Computed values

| Crystal | Symmetry | Functional | Calculated band gap [eV] | experimental value |
|---|---|---|---|---|
| orthorhombic barium metasilicate | P212121, orthorhombic | HSE06 | 6.35 | - |
| cubic barium hexafluorohafnate | Fm-3m, cubic | HSE06 | 9.11 | - |
| monoclinic ordered Cs0.2Rb0.8F | C2/m, monoclinic | G0W0 with spin-orbit coupling | 9.48 | - |
| monoclinic RhTeCl | C2/m, monoclinic | HSE06 | 1.66 | band gap 0.7 eV (295 K, transmission EELS excitation onset) |
| CrO3 | P-1 | HSE06 | 2.16 | CrO3 (Ama2): optical gap 2.0 eV (crystalline) |
| KLi2As | R-3m | r2SCANh | 1.30 | - |
| LuYO2I2 | Pmma | DD-r2SCANH with spin-orbit coupling | 4.90 | - |
| orthorhombic lead fluoroberyllate | Cmcm, orthorhombic | HSE06+D3 | 6.55 | - |
| Na2TiBr6 | R-3 | r2SCAN+rVV10 | 1.79 | - |
| orthorhombic VAl2BeO6 | Pna21, orthorhombic | r2SCAN+U | 1.42 | - |
| rhombohedral LuTlS2 | R-3m, rhombohedral | r2SCAN | 1.44 | - |
| LiCoFeF6 | P42nm | r2SCAN+U | 2.29 | - |
| trigonal MgNiO2HF | P3m1, trigonal | HSE06 | 4.22 | - |
| HgF2 | P-6m2 | HSE06 | 1.85 | - |
| TiCl3 | Fddd | r2SCAN+U+rVV10 | 1.69 | - |
| orthorhombic SnBrCl | Amm2, orthorhombic | HSE06 | 3.32 | - |